First-principles data

Sn4S3Te (space group Amm2) | DFT (r2SCAN) | average volume per atom: 27.1 Å³/atom
URh2Ge2 (space group I4/mmm), +2.4% uniaxial strain along [100] | DFT (r2SCAN) | average volume per atom: 17.9 Å³/atom
Zr2TiS2Se4 (space group P3m1) | HSE06+D3 | average volume per atom: 23.9 Å³/atom
ZrVMo2N4 (space group P2/m), P2/m order with 22% unlike pairs | DFT-PBEsol | average volume per atom: 10.0 Å³/atom
V6MnCo (space group Cmmm), at 2.5 GPa | hybrid DFT (HSE06) | average volume per atom: 11.9 Å³/atom
Pt2Mg3 (space group P-3m1) | DFT (r2SCAN) | average volume per atom: 18.3 Å³/atom
Na2ThAs2 (space group P-3m1) | MACE-MPA-0 (machine-learned potential) | average volume per atom: 26.7 Å³/atom
SrRhBr6 (space group R-3m) | DFT-PBEsol | average volume per atom: 32.7 Å³/atom
MnFe2MgN (space group P4/mmm), ε_biax = -1% in the (001) plane | DFT-PBEsol | average volume per atom: 10.5 Å³/atom
Al4PAsSb2 (space group Amm2), at 1 GPa | DFT (r2SCAN) | average volume per atom: 25.0 Å³/atom
HfZr2VN4 (space group C2), ferromagnetic | DFT-PBEsol | average volume per atom: 11.0 Å³/atom
CoPt4Ni2Cu (space group P4mm) | hybrid DFT (HSE06) (remark: doubtful) | average volume per atom: 13.7 Å³/atom
Rh2Cu7 (space group P-31m) | SevenNet-l3i5 (machine-learned potential) | average volume per atom: 12.6 Å³/atom
In5Te6 (space group C2/m) | hybrid DFT (HSE06) | average volume per atom: 30.9 Å³/atom
MoNi9As2 (space group P4/mmm) | DFT (r2SCAN) | average volume per atom: 11.4 Å³/atom
MnPd2In (space group Fm-3m), ε_biax = +1% in the (001) plane | DFT (LDA) | average volume per atom: 15.1 Å³/atom
Pd8SeS (space group P-4), -1.6% uniaxial strain along [100] | DFT-PBEsol | average volume per atom: 14.8 Å³/atom
Pb2AlNbO6 (space group Fm-3m) | hybrid DFT (HSE06) | average volume per atom: 12.0 Å³/atom
rhombohedral ErOF | PET-OMat-S (machine-learned potential) | average volume per atom: 13.0 Å³/atom
PbHg3STe3 (space group R3m) | SevenNet-0 (machine-learned potential) | average volume per atom: 36.7 Å³/atom
Ba2LaTaO6 (space group C2/m), uniaxial strain ∥ [100]: -0.5% | DFT-PBEsol | average volume per atom: 15.8 Å³/atom
Pd3Ga7 (space group Im-3m) | PET-OMat-S (machine-learned potential) | average volume per atom: 17.8 Å³/atom
Pb2ScBiO6 (space group R-3), uniaxial strain ∥ [0001]: -0.75% | SevenNet-l3i5+D3(BJ) (machine-learned potential) | average volume per atom: 14.2 Å³/atom
α-tetrathiafulvalene (C6H4S4) (space group P2_1/c), ε_biax = +0.5% in the (001) plane | HSE06+D3(BJ) | average volume per atom: 13.5 Å³/atom; vs experimental value: unstrained C6H4S4 (P21/c): volume = 14.38 Å³/atom (290 K, diffraction)
HgMg4Se2Te3 (space group R3m), uniaxial strain ∥ [11-20]: +0.8% | DFT-PBEsol | average volume per atom: 30.8 Å³/atom
K2Se5 (space group C2/m) | DFT-PBEsol | average volume per atom: 27.7 Å³/atom
RbNbO3 (space group P4mm) | DFT-PBEsol | average volume per atom: 16.0 Å³/atom; vs experimental value: RbNbO3 (P-1): volume = 17.24 Å³/atom (diffraction)
Au3Ga2 (space group P-3m1) | OFR2 | average volume per atom: 18.3 Å³/atom
Li2HgSiS3Se (space group Cc) | hybrid DFT (HSE06) | average volume per atom: 21.8 Å³/atom
CoFeBi2O8 (space group Cmmm), ε_biax = +0.75% in the (100) plane | MACE-MPA-0 (machine-learned potential) | average volume per atom: 12.5 Å³/atom
Mo4S2Te3Se3 (space group Pm) | rVV10 | average volume per atom: 22.5 Å³/atom
SrVO3 (space group P2_1/m) | BEEF-vdW | average volume per atom: 15.8 Å³/atom; vs experimental value: SrVO3 (Pm-3m): volume = 11.33 Å³/atom (diffraction)